hexagonal K3Sb was studied in DFT (PBEsol), where its elastic stiffness coefficient c33 equals 28.95 GPa, its elastic stiffness coefficient c44 equals 4.93 GPa, its VRH Poisson's ratio equals 0.277, its polycrystalline longitudinal sound velocity equals 3.054 km/s, its isotropic aggregate V_S equals 1.696 km/s and its Debye temperature derived from elastic moduli equals 161.9 K.
Within DFT (PBEsol), Cd4HgTe5 (I-4) is found to have an elastic stiffness coefficient c33 of 52.81 GPa and an elastic stiffness coefficient c44 of 19.89 GPa.
As measured, NbN (hexagonal epsilon-NbN, P63/mmc) has a Poisson's ratio of 0.272 (ceramic, 300 K, ultrasonic interferometry), a longitudinal speed of sound of 8.77 km/s (ceramic, 300 K, ultrasonic interferometry), a transverse speed of sound of 4.91 km/s (ceramic, 300 K, ultrasonic interferometry) and a Debye temperature of 738 K (ceramic, 300 K, from elastic constants, ultrasonic interferometry). NbN (I41md) was studied in DFT (PBEsol), where its elastic stiffness coefficient c33 equals 654.2 GPa, its elastic stiffness coefficient c44 equals 227.4 GPa, its VRH Poisson's ratio equals 0.204, its polycrystalline longitudinal sound velocity equals 8.980 km/s, its isotropic aggregate V_S equals 5.475 km/s and its Debye temperature derived from elastic moduli equals 818.2 K.
CdZn3S3Te (P3m1) was studied in DFT (PBEsol), where its elastic stiffness coefficient c33 equals 122.4 GPa, its elastic stiffness coefficient c44 equals 20.77 GPa, its VRH Poisson's ratio equals 0.325, its polycrystalline longitudinal sound velocity equals 4.468 km/s, its isotropic aggregate V_S equals 2.276 km/s and its Debye temperature derived from elastic moduli equals 268.2 K.